At the revTPSS level, zinc-blende Si₀.₅Ge₀.₅ (remark: without LO-TO splitting) shows a top zone-centre optical mode of 409 cm-1. In the lab, Si0.5Ge0.5 (diamond-type random alloy, Fd-3m) shows a highest zone-centre phonon of 490 cm⁻¹ (film, 300 K, Raman scattering).
According to MACE-MPA-0 (machine-learned potential), CsInHf2O6 (P4/mmm) (at 6 GPa) (remark: without LO-TO splitting) has a top zone-centre optical mode of 770 cm-1.
According to r2SCAN meta-GGA, a 2D slab of WPI (-1.5% in-plane biaxial strain) (remark: without LO-TO splitting) has a top zone-centre optical mode of 307 cm-1.
According to Tersoff (force field), Ge3Si5 (P3m1) (-1.5% biaxial strain in the (0001) plane, other dimensions held) (remark: without LO-TO splitting) has a top zone-centre optical mode of 535 cm-1.
According to vdW-DF-C09, SrHgBr₃ (R3c, rhombohedral) (remark: without LO-TO splitting) has a top zone-centre optical mode of 140 cm-1.
At the DFT (PBEsol) level, YSi₃ (Pm3̄m, cubic) (under 10 GPa pressure) (remark: without LO-TO splitting) shows a top zone-centre optical mode of 346 cm-1.
According to DFT (PBEsol), ZrC (Fm3̄m, cubic) (at the lattice parameters of TaC) (remark: without LO-TO splitting) has a top zone-centre optical mode of 575 cm-1.
According to DFT-LDA, PbBr₂ (Cmce, orthorhombic) ((001) biaxial strain, ε = +2%) (remark: without LO-TO splitting) has a top zone-centre optical mode of 148 cm-1.